Within r²SCAN+rVV10, CdCe2N2Se2 [P42/nmc] is found to have a mass density of 6.67 g/cc, an energy above the convex hull of competing phases of 13 meV atom⁻¹ and an energy of cohesion of 5.15 eV/atom.

Within r²SCAN, Al6Lu3Pt5 [I4/mmm] is found to have a volume per atom of 17.6 Å³ per atom.

Rb2Eu2Po2O [I4/mmm] was studied in r²SCAN+U, with Eu²⁺ and U = 5 eV, where its band gap calculated using r²SCAN+U with explicit 4f electrons equals 1.52 eV.

Mn5NbO12 [C2/m] was studied in r²SCAN, where its enthalpy of formation equals -2.18 eV/atom.

Within r²SCAN+rVV10, AsCdCs [Cmcm] is found to have a mass density of 5.40 g/cc, an energy above the convex hull of competing phases of 35 meV atom⁻¹ and an energy of cohesion of 2.26 eV/atom.

1T-titanium diselenide was studied in r²SCAN+D4, where its enthalpy of formation equals -1.31 eV/atom.

Within r²SCAN, F2LiSY [Cmcm] is found to have a magnetic moment per atom of 0.00 μB/atom.

Within PBE, barium hexafluorozirconate (BaZrF6) [Cmcm] is found to have a volume per atom of 28.1 Å³ per atom. Experimentally, BaZrF6 (Cmme) has a volume of 15.02 Å³/atom (293 K, diffraction).

Within r²SCAN, Li3NbO4 [Pmn21] is found to have a bulk modulus K of 63 GPa.

CoFeY [Imma] was studied in r²SCAN, where its volume per atom equals 16.1 Å³ per atom.

Within r²SCAN, AgF6KRb [Cm] is found to have a mass density of 4.06 g/cc, an energy above the convex hull of competing phases of 3 meV atom⁻¹ and an energy of cohesion of 3.10 eV/atom.

AsF2Li5 [P4/nmm] was studied in r²SCAN, where its calculated minimum vertical gap between the valence and conduction bands equals 2.74 eV.

Within DD-r²SCANH with spin-orbit coupling, HfK2O4Sr [P2/c] is found to have a calculated E_gap of 6.92 eV.

Cr4FeS8V [P2/m] was studied in HSE06, where its magnetic moment per atom equals 0.00 μB/atom.

Within r²SCAN, C5Cd2La2N10 [C2/m] is found to have an enthalpy of formation of -0.52 eV/atom.

Cl8Fe2Pd [C2/m] was studied in r²SCAN+U+rVV10, where its mass density equals 2.91 g/cc and its energy above the convex hull of competing phases equals 75 meV atom⁻¹.

CoNiO2 [Fd-3m] was studied in PBE+U, where its volume per atom equals 9.8 Å³ per atom.

Within HSE06, BaFMgSb [P4/nmm] is found to have an enthalpy of formation of -2.12 eV/atom.

Ca7YIr2 [Cm] was studied in PBE, where its mass density equals 3.75 g/cc, its energy above the convex hull of competing phases equals 42 meV atom⁻¹, its energy of cohesion equals 3.50 eV/atom and its N(E_F) equals 0.71 per eV per atom.

Cl3CsTc [P63/mmc] was studied in r²SCAN+rVV10, where its maximum magnetic moment on an individual atom equals 0.19 μ_B, its magnetisation μ_0M equals 0.02 T, its magnitude of the spin polarization at the Fermi level equals 90 % and its FM stabilisation energy against the most favourable competing order equals 17 meV per magnetic atom.

Within r²SCAN, C2Lu2Te [C2/m] is found to have a mass density of 9.03 g/cc, an energy of cohesion of 6.06 eV/atom and a N(E_F) of 0.318 per eV per atom.

CdK2N12 [C2] was studied in DD-r²SCANH with spin-orbit coupling, where its E_g^dir − E_g (DD-r2SCANH) equals 0.08 eV.

CrFeO6Rh2 [R3] was studied in r²SCAN+U, where its calculated E_gap equals 1.27 eV.

NaInS2 [Cm] was studied in r²SCAN+rVV10 (remark: the crystal is unstable), where its S release energy relative to solid S equals 1.53 eV per S atom.

Within PBE, trisodium vanadate (Na3VO4) [Pmn21] is found to have a magnetic moment per atom of 0.00 μB/atom.

Within r²SCAN, NbH3 [Fm-3m] is found to have a mass density of 6.49 g/cc, an energy above the convex hull of competing phases of 293 meV atom⁻¹, an energy of cohesion of 3.26 eV/atom and a N(E_F) of 0.26 per eV per atom.

double perovskite CuIrO6Sr2 was studied in r²SCAN, where its mass density equals 7.14 g/cc and its energy above the convex hull of competing phases equals -3 meV atom⁻¹.

PbCu2O2 [C2/c] was studied in r²SCAN+rVV10, where its mass density equals 8.31 g/cc, its energy above the convex hull of competing phases equals 15 meV atom⁻¹ and its energy of cohesion equals 4.22 eV/atom.

high-temperature hexagonal barium monoaluminate was studied in r²SCAN, where its mass density equals 4.06 g/cc, its energy above the convex hull of competing phases equals -21 meV atom⁻¹ and its energy of cohesion equals 6.26 eV/atom. Experimentally, BaAl2O4 (P63) has a density of 3.99 g/cm³.

Within a learned potential, on a structure that the potential relaxed and DFT didn't, BiNaO6Pt2 [R-3] is found to have an equilibrium volume V_0 from ML force field relaxation only (no DFT relaxation) of 13.72 Å³ per atom, an energy of formation ΔE_f from a machine-learned interatomic potential at the geometry optimized with that potential rather than DFT of -0.895 eV/atom and a MLP-predicted formation energy with respect to competing phases for a structure relaxed by the MLP only, without DFT of 111 meV atom⁻¹.

F6FeK3 [Fm-3m] was studied in HSE06, where its spin-alignment-induced bandgap narrowing in HSE06 equals 0.13 eV and its HSE06 energy gap of the FM spin configuration equals 5.29 eV.

Within PBE, O2Rb2Zn [I4/mmm] is found to have a magnetic moment per atom of 0.00 μB/atom.